HSE06+D3 gives Hf4ZrSe10 (No. 12) a length of lattice vector a of 6.481 Å, a length of lattice vector b of 18.72 Å, a c lattice constant of 6.325 Å, a mass per unit volume of 6.904 g cm⁻³, a mean nearest-neighbour distance of 2.661 Å and an angle between the a and c axes of the conventional cell of 90.01 deg.
r²SCAN predicts that the point defect Ga_Si in Zr2MoSi2 (No. 127) (1/12 substitution) has a length of lattice vector a of 6.736 Å, a c lattice constant of 3.789 Å, a mean dopant-site bond length (CN = 9) of 2.717 Å and a relative change in mean atomic volume of 0.414 %.
r²SCAN gives the point defect Se_Te in Bi2O2Te (No. 139) (1/5 substitution) a length of lattice vector a of 3.972 Å, a c lattice constant of 12.70 Å, a mean dopant-site bond length (CN = 22) of 3.712 Å and a relative change in mean atomic volume of -1.540 %.
r²SCAN predicts that the point defect Hf_Sc (site 2 of 3) in LaSc3Zn4 (No. 123) (1/12 substitution) has a length of lattice vector a of 4.861 Å, a c lattice constant of 6.915 Å, a mean dopant-site bond length (CN = 14) of 3.232 Å and a relative change in mean atomic volume of -0.558 %.
r²SCAN gives Sc substituting for Pt in Pt2Al3 (P-3m1) (1 in 18) a length of lattice vector a of 4.246 Å, a c lattice constant of 5.203 Å, a mean dopant-site bond length (CN = 11) of 2.824 Å and a relative change in mean atomic volume of 1.949 %.
GGA-PBEsol predicts that CsCeCdSe3 (Cmcm) has a length of lattice vector a of 4.358 Å, a length of lattice vector b of 15.79 Å and a c lattice constant of 11.26 Å. As measured, it has a = 4.388, b = 15.758, c = 11.424 Å (153 K, diffraction, on the paper's own axes).
GGA-PBEsol predicts that Mn2CrGeS6 (No. 146) has a length of lattice vector a of 5.876 Å and a c lattice constant of 15.68 Å.
r²SCAN gives Zr2TiN2 (C2/m) a length of lattice vector a of 10.16 Å, a length of lattice vector b of 4.683 Å and a c lattice constant of 6.214 Å.
r2SCAN+rVV10 gives the point defect In_Mo (site 1 of 2) in Mo2VSnS8 (No. 156) (1/6 substitution) a length of lattice vector a of 3.331 Å, a c lattice constant of 24.46 Å, a mean dopant-site bond length (CN = 6) of 2.640 Å and a relative change in mean atomic volume of 2.549 %.
r²SCAN predicts that CaIrPtSi2 (P4/nmm) has a length of lattice vector a of 4.116 Å, a c lattice constant of 10.03 Å, a mass per unit volume of 9.449 g cm⁻³, a mean nearest-neighbour distance of 2.567 Å and a shortest interatomic distance d_min of 2.407 Å.
GGA-PBEsol predicts that CoCu8 (Immm) has a length of lattice vector a of 3.569 Å, a length of lattice vector b of 7.513 Å, a c lattice constant of 7.517 Å, a mass per unit volume of 9.347 g cm⁻³, a mean nearest-neighbour distance of 2.492 Å and an average nearest-neighbor distance around Co (CN = 12) of 2.503 Å.
r²SCAN gives Ge5Si3C2 (No. 44) a length of lattice vector a of 3.612 Å, a length of lattice vector b of 3.630 Å, a c lattice constant of 25.98 Å, a mass per unit volume of 4.596 g cm⁻³, a mean nearest-neighbour distance of 2.178 Å and a shortest interatomic distance d_min of 2.052 Å.
GGA-PBEsol gives Sb substituting for Mg in MgPb3S4 (C2/m) (1 in 6) a length of lattice vector a of 6.997 Å, a length of lattice vector b of 4.005 Å, a c lattice constant of 27.33 Å, a mean dopant-site bond length (CN = 6) of 2.776 Å and a relative change in mean atomic volume of 1.143 %.
r²SCAN predicts that Cd4Zn3Te7 (R3m) has a length of lattice vector a of 4.493 Å and a c lattice constant of 77.65 Å.
r²SCAN predicts that Ni substituting for Co in LaCoPdSb2 (Cmme) (1 in 6) has a length of lattice vector a of 6.449 Å, a length of lattice vector b of 6.451 Å, a c lattice constant of 10.14 Å, a mean dopant-site bond length (CN = 5) of 2.553 Å and a relative change in mean atomic volume of 0.268 %.
r²SCAN predicts that the point defect Fe_Ga (site 2 of 3) in Ga3AlBAs5 (No. 8) (1/15 substitution) has a length of lattice vector a of 12.85 Å, a length of lattice vector b of 3.868 Å, a c lattice constant of 9.535 Å, a mean dopant-site bond length (CN = 4) of 2.410 Å and a relative change in mean atomic volume of -0.098 %.